Calculated properties

At the LDA level, BN (Fmm2) (-2.4% biaxial strain in the (010) plane) shows a computed lowest direct band-gap energy E<sub>dir</sub> of 4.630 eV. In the lab, BN (hexagonal (h-BN), P63/mmc) shows a smallest direct gap of 6.45 eV (film, doped, 300 K, photocurrent excitation spectroscopy).